{"compound": "layered lithium cobalt oxide", "space_group": "R3̄m", "system": "temperature: 300", "expt.": "thermal conductivity = 4 W/(m K) (polycrystal, 280 K, steady-state)", "method": "Boltzmann equation in r2SCAN", "mean lattice thermal conductivity in r2SCAN at 300 K [W/(m K)]": 29.7, "lattice thermal conductivity in its worst direction at 300 K by the Boltzmann equation in r2SCAN [W/(m K)]": 8.28, "ratio of the best direction's lattice thermal conductivity to the worst's at 300 K by the Boltzmann equation in r2SCAN": 4.87, "mean width of the phonons, as a share of their frequency, at 300 K by the Boltzmann equation in r2SCAN [%]": 1.40, "share of the lattice thermal conductivity that is tunnelling between modes at 300 K by the Boltzmann equation in r2SCAN [%]": 1.00}
{"compound": "AlLaBaGeO₆", "space_group": "F4̄3m", "system": "temperature: 300", "method": "Boltzmann equation in r2SCAN", "mean lattice thermal conductivity in r2SCAN at 300 K [W/(m K)]": 3.5, "lattice thermal conductivity in its worst direction at 300 K by the Boltzmann equation in r2SCAN [W/(m K)]": 3.53, "ratio of the best direction's lattice thermal conductivity to the worst's at 300 K by the Boltzmann equation in r2SCAN": 1.00, "mean width of the phonons, as a share of their frequency, at 300 K by the Boltzmann equation in r2SCAN [%]": 3.93, "share of the lattice thermal conductivity that is tunnelling between modes at 300 K by the Boltzmann equation in r2SCAN [%]": 14.78}